Volume: calculated and measured

AgC6F5 (Cmcm). Calculations give 12.54 Å³/atom with r2SCAN+rVV10, 12.53 Å³/atom with r2SCAN+D3(BJ), 12.77 Å³/atom with PET-MAD-S 1.6+D3(BJ) (machine-learned potential), 13.43 Å³/atom with HSE06+D3 and 12.93 Å³/atom with rev-vdW-DF2. Experiment gives 13.15 Å³/atom (173 K, diffraction).

YCd4O(BO3)3 (Cm). Calculations give 11.94 Å³/atom with vdW-DF3-opt2, 11.93 Å³/atom with PBE0, 11.37 Å³/atom with LDA, 11.94 Å³/atom with HSE, 11.9 Å³/atom with r²SCAN, 12.3 Å³/atom with GGA-PBE, 11.8 Å³/atom with r2SCAN+D4 and 11.78 Å³/atom with GGA-PBEsol. Experiment gives 11.94 Å³/atom (293 K, diffraction).

C6H12N2O2S (P-1). Calculations give 8.28 Å³/atom with r2SCAN+rVV10. Measurements give 8.89 Å³/atom (296 K, diffraction).

brookite (TiO2). Calculations give 10.72 Å³/atom with r2SCAN+SOC, 10.62 Å³/atom with r2SCANh, 10.61 Å³/atom with HSE, 11 Å³/atom with GGA-PBE, 10.37 Å³/atom with LDA, 10.72 Å³/atom with r²SCAN, 11.03 Å³/atom with PET-OMat-S (machine-learned potential) and 9.603 Å³/atom with GFN1-xTB (tight binding). Measurements give 10.72 Å³/atom (diffraction).